At the r2SCAN level, the Nb-Mn-Co compound NbMnCo (space group Cmcm) shows a cell volume per atom of 13.5 Å3/atom.
At the r2SCANh level, PbS (space group Cmcm) shows a cell volume per atom of 26.6 Å3/atom. Measurements on PbS (Fm-3m) find a volume of 25.98 Å³/atom (200 K, diffraction).
At the r2SCAN level, potassium nickel chromium oxide (KNi3CrO8) (space group Cm) shows a cell volume per atom of 10.0 Å3/atom.
According to PBE, perovskite-type HoRh3B has a cell volume per atom of 14.7 Å3/atom. In experiments on it, the volume is 14.40 Å³/atom (diffraction).
At the r2SCAN level, the Nb-Co-Ni compound NbCoNi (space group Imma) shows a cell volume per atom of 12.9 Å3/atom.
At the r2SCAN level, yttrium thorium sulfide (YTh2S4) (space group P4/mmm) shows a cell volume per atom of 25.3 Å3/atom.
According to PBE, Sr2(CN2)Cl2 (space group C2/m) has a cell volume per atom of 21.7 Å3/atom. Measurements on it find a volume of 20.98 Å³/atom (diffraction).
According to r2SCAN, Ba3PBr3 (space group P21/m) has a cell volume per atom of 39.5 Å3/atom.
According to r2SCAN, NaPt3SbTe5 (space group Cm) has a cell volume per atom of 30.5 Å3/atom.
At the r2SCAN level, sodium lithium aluminum hydride (NaLi2AlH6) (space group R3) shows a cell volume per atom of 9.5 Å3/atom.
According to r2SCAN, K3NaCaAs2 (space group P-4m2) has a cell volume per atom of 29.2 Å3/atom.
According to r2SCAN+rVV10, RbAs (space group P212121) has a cell volume per atom of 33.8 Å3/atom. Experimentally, it has a volume of 34.27 Å³/atom (diffraction).